Calculated properties

Q: What does DFT (LDA) give for SnZnLi₂S₄ in I4̄2m, No. 121 (+1.5% strain along [100], no Poisson relaxation)?
A: The E_strained − E_unstrained is 0.989 meV per atom and the uniaxial tensile stress (negative in compression) is 1.042 GPa.

Q: What does DFT (PBE) give for Mn6InGaC2 in P4/mmm (-1.5% biaxial strain in the (001) plane)?
A: The V/N is 11.5 Å^3/atom.

Q: What does DFT (PBEsol) give for CuAl₂ in P3̄m1, No. 164 (+1.5% strain along [11̄00], no Poisson relaxation)?
A: The average nearest-neighbour interatomic distance is 2.552 Å, the shortest center-to-vertex distance in the Cu coordination polyhedron is 2.552 Å and the maximum distance from Cu to its first-shell neighbors is 2.880 Å.

Q: What does DFT (PBEsol) give for Mn₂Ta in P6₃/mmc, No. 194 ((0001) biaxial strain, ε∥ = +1.6%, ε⊥ = 0)?
A: The average nearest-neighbour interatomic distance is 2.497 Å, the shortest center-to-vertex distance in the Mn coordination polyhedron is 2.332 Å and the maximum distance from Mn to its first-shell neighbors is 2.491 Å.

Q: What does SCAN give for Al₂W in I4₁/amd, No. 141 (under 4 GPa pressure)?
A: The electronic DOS in a window of about ±0.4 eV centered on the Fermi energy is 0.668 states/eV per atom.

Task: estimate the PET-OMat-S (machine-learned potential) result for AlIn₃PSb₃ in R3m, No. 160.
Answer: elastic constant C44 23.23 GPa

Task: estimate the PBE+D3(BJ) result for Sn₄S₅Se₃ in P3m1, No. 156 (ε_biax = -1% in the (0001) plane).
Answer: εzz (z normal to the (0001) plane) 0.805 %

Q: What does rev-vdW-DF2 give for GeBi₂Sb₂S₇ in P3̄m1, No. 164?
A: The electron effective mass is 0.23 m_e.

Task: estimate the SevenNet-l3i5 (machine-learned potential) result for ZnCdMg₂O₄ in P4mm, No. 99.
Answer: elastic constant C44 58.38 GPa, isotropic Poisson ratio (VRH) 0.339, speed of sound (longitudinal, polycrystalline) 5.923 km/s, shear sound speed (polycrystalline) 2.926 km/s and θD from the mean sound velocity 439.1 K

Q: What does DFT (PBE) give for Ga₁₀FeY₂ in I4/mmm, No. 139?
A: The formation energy is -0.32 eV per atom.

Task: estimate the optB88-vdW result for TiNbTa₂Si₄ in Pmm2, No. 25.
Answer: electronic DOS in a window of about ±0.2 eV centered on the Fermi energy 0.469 states/eV per atom

Task: estimate the vdW-DF-cx result for SnO₂ in I4/m, No. 87 ([001] axis strained uniaxially by -0.8%).
Answer: V/N 15.7 Å^3/atom
In the lab, unstrained SnO2 (P42/mnm) shows a volume of 11.91 Å³/atom (diffraction).

Task: estimate the SCAN result for PbSiCSn in R3m (on the lattice of GeSiCSn).
Answer: electronic DOS in a window of about ±0.2 eV centered on the Fermi energy 0.325 states/eV per atom and mean Fermi speed 9.379 10⁵ m/s

Q: What does PBE+D3(BJ) give for GaTlSSe in P3m1, No. 156 (ε_biax = +1.5% in the (0001) plane) (remark: doubtful: the gap is so narrow that the bands may be crossed or inverted)?
A: The computed bandgap energy is 0.12 eV.

Q: What does HSE06@PBE give for Zn₄MgS₅ in I4̄, No. 82?
A: The computed minimum vertical band gap is 3.525 eV.

Q: What does CHGNet 0.3.0 (machine-learned potential) give for cubic TiBaO₃ in Pm3̄m, No. 221 (ε_biax = +2.4% in the (110) plane)?
A: The E_strained − E_unstrained is 13.93 meV per atom and the mean in-plane stress σ∥ (positive = tensile) is 6.887 GPa.

Q: What does DFT (PBEsol) give for Ti₃ZrSi₄ in Pmmm, No. 47?
A: The lattice parameter a is 3.684 Å, the lattice parameter b is 4.259 Å, the unit-cell edge length c is 7.641 Å, the density ρ is 4.809 g/cc, the average nearest-neighbour interatomic distance is 2.631 Å and the shortest center-to-vertex distance in the Ti coordination polyhedron is 2.598 Å.

Q: What does PBE+D4 give for delafossite InCuO₂ (remark: doubtful: the gap is so narrow that the bands may be crossed or inverted)?
A: The computed minimum vertical band gap is 0.664 eV.

Q: What does DFT (r2SCAN) give for MnCoPd3Ni3 in P-4m2?
A: The electronic DOS in a window of about ±0.2 eV centered on the Fermi energy is 0.566 states/eV per atom, the spin polarisation near the Fermi level is -50.72 % and the maximum atom-resolved spin moment is 3.826 Bohr magnetons.

Q: What does DFT (PBE) give for Hf5Zr2N7 in C2/m?
A: The lattice parameter a is 14.05 Å, the lattice parameter b is 3.222 Å, the unit-cell edge length c is 7.898 Å, the density ρ is 11.74 g/cc, the average nearest-neighbour interatomic distance is 2.264 Å and the conventional unit-cell parameter β is 111.9 degrees.

Task: estimate the optB86b-vdW result for AuGa3 in I4/mmm (remark: doubtful: it includes the strain energy of another functional's geometry).
Answer: ΔE (vs. Amm2 phase) 27.64 meV per atom

Task: estimate the DFT (PBEsol) result for ZnS in P3m1 (+2.4% uniaxial strain along [1-100], other dimensions held).
Answer: E_strained − E_unstrained 3.964 meV per atom and uniaxial tensile stress (negative in compression) 2.975 GPa

Task: estimate the PBE+U result for Fe₂BiScO₆ in R3, No. 146.
Answer: magnetic moment 0.00 μ_B/atom

Q: What does GW (G0W0 from PBEsol) give for MoCaPb₂O₆ in Fm3̄m, No. 225 (in the unit cell of Ba₂CaMoO₆)?
A: The computed minimum vertical band gap is 2.146 eV.

Task: estimate the DFT (PBEsol) result for PbSnSSe in Amm2 (at 6 GPa).
Answer: computed minimum vertical band gap 0.331 eV

Task: estimate the DFT (PBEsol) result for SnSi₄ in C2/m, No. 12.
Answer: density ρ 3.415 g/cc, average nearest-neighbour interatomic distance 2.388 Å, lattice parameter a 13.16 Å, lattice parameter b 3.991 Å, unit-cell edge length c 9.797 Å and conventional unit-cell parameter β 119.2 degrees

Q: What does DFT (PBE) give for Zn2SnGeO6 in R3 (remark: doubtful)?
A: The relative permittivity εr (electronic contribution, averaged over directions) is 5.024.

Q: What does GFN1-xTB (tight binding) give for CSi5 in I-4m2?
A: The electronic DOS in a window of about ±0.2 eV centered on the Fermi energy is 0.048 states/eV per atom.

Task: estimate the DFT (PBE) result for a sheet of NbWSe4 (+0.5% biaxial strain in its plane).
Answer: work function Φ 5.33 eV

Q: What does PET-OMat-S (machine-learned potential) give for SnLiKN₂ in P4̄m2, No. 115 (ε_biax = -1% in the (100) plane)?
A: The lowest zone-centre optic mode frequency (negative when imaginary) is 90.27 cm-1.

Q: What does DFT (PBE) give for WNbC₂ in P6̄m2, No. 187?
A: The formation energy is -0.20 eV per atom.

Q: What does AM05 give for AlScN₂ in P4̄m2, No. 115?
A: The V/N is 12.3 Å^3/atom.